DFT results

tetragonal Ag$_{12}$MoCr$_{2}$ (#87) was studied in PET-OMat-S (machine-learned potential), where its energy of formation equals 0.3 eV per atom.

Within HSE06, orthorhombic ZrCu$_{2}$Cs$_{2}$Te$_{4}$ (#21) (-1.5% biaxial strain in the (001) plane) is found to have a longest distance from Zr to its first shell of neighbours of 2.721 Å and a strain normal to the (001) plane of 0.845 %.

orthorhombic Rb$_{2}$GeClBr$_{3}$ (#71) was studied in PET-OMAD-S (machine-learned potential), where its lowest optical phonon at the zone centre (negative if imaginary) equals -61.51 cm⁻¹.

tetragonal Ba$_{2}$SH$_{2}$ (#139) was studied in HSE06, where its energy of formation equals -1.2 eV per atom.

Within MACE-MPA-0 (machine-learned potential), hexagonal Pt$_{2}$B (#194) is found to have a volume of 13 Å³ per atom.

Within r2SCAN, trigonal Sn$_{3}$CuAg$_{8}$ (#156) (at 2 GPa) (remark: doubtful) is found to have a density of states within about 0.4 eV of the Fermi level of 0.336 states/eV per atom.

rhombohedral GeCl$_{3}$ (#148) (at 4 GPa) was studied in HSE06+D3, where its calculated smallest direct gap equals 5.098 eV and its median energy of the optical transitions equals 10.32 eV.

cubic AlPtV$_{6}$ (#200) was studied in MACE-MPA-0 (machine-learned potential), where its longitudinal speed of sound in a polycrystal equals 5.646 km/s, its transverse speed of sound in a polycrystal equals 2.939 km/s and its elastic Debye temperature equals 407.4 K.

Within PET-OMat-S (machine-learned potential), Ba2Fe2O7 (Fd-3m) is found to have a volume of 15 Å³ per atom.

In experiments on C10H8Br2Fe (P21) at ambient pressure, the highest zone-centre phonon is 3110 cm⁻¹ (powder, 295 K, FTIR in KBr pellet). monoclinic C$_{10}$H$_{8}$Br$_{2}$Fe (#4) (at 2 GPa) was studied in PET-OMat-S+D3(BJ) (machine-learned potential) (remark: without LO-TO splitting), where its top optical phonon equals 3214 cm⁻¹.

Within PBEsol, Ag2SnBiTe4 (P2/m) is found to have a volume of 27 Å³ per atom.

Within PBEsol, rhombohedral CuSiSbS (#160) is found to have a lowest optical phonon at the zone centre (negative if imaginary) of 56.19 cm⁻¹, an onset of strong absorption (10 per μm) of 1.568 eV, a reflectance at 589 nm of 40.42 %, a refractive index at 589 nm of 4.210, an extinction coefficient at 589 nm of 1.059 and a refractive index at 193 nm of 1.641.

tetragonal Al$_{5}$Cu$_{3}$PtIr (#99) was studied in r2SCAN, where its energy of formation equals -0.5 eV per atom.

Within revPBE0, triclinic C$_{13}$H$_{12}$Cl$_{2}$N$_{2}$OZn (#2) is found to have a calculated band gap of 3.8 eV.

Within LDA+U, rhombohedral HfY$_{4}$Si$_{3}$O$_{14}$ (#166) is found to have a calculated smallest direct gap of 4.397 eV.

monoclinic C$_{2}$As$_{2}$O$_{6}$S$_{2}$ (#15) (at 6 GPa) was studied in rVV10, where its hole mass (harmonic mean over directions) equals 0.742 m_e.

Sc2AsSb (R-3m) was studied in SevenNet-l3i5 (machine-learned potential), where its energy relative to the P4/mmm order equals -51.19 meV/atom.

Within GAM, BaPbCl4 (P4/mmm) (remark: without LO-TO splitting) is found to have a top optical phonon of 193 cm⁻¹.

orthorhombic Ga$_{2}$CoHf (#63) (+2% biaxial strain in the (100) plane) was studied in r2SCAN+SOC, where its density of states within about 0.2 eV of the Fermi level equals 0.395 states/eV per atom.

Within PET-OMat-S (machine-learned potential), CoIr3Ge2 (P3m1) is found to have a lowest optical phonon at the zone centre (negative if imaginary) of 50.73 cm⁻¹.

Within r2SCAN, tetragonal V$_{2}$W$_{5}$ (#139) is found to have a calculated band gap of 0.0 eV.

monoclinic Sn$_{3}$SiS$_{4}$Se$_{4}$ (#10) (+1.5% biaxial strain in the (100) plane) was studied in PET-OMAD-S+D3(BJ) (machine-learned potential) (remark: doubtful: it relaxed to a cell whose proportions differ from the given one's by over 8%), where its energy relative to the unstrained cell equals 3.971 meV/atom and its mean in-plane stress, positive in tension equals 1.948 GPa.

Within r2SCAN, VWMoMn (P42/mmc) (+1% uniaxial strain along [001], other dimensions held) is found to have a mean distance to the nearest neighbour of 2.631 Å, a shortest distance from Mn to its first shell of neighbours of 2.631 Å and a longest distance from Mn to its first shell of neighbours of 2.631 Å.

hexagonal MoWTa$_{2}$Se$_{8}$ (#187) was studied in rev-vdW-DF2, where its volume equals 21 Å³ per atom.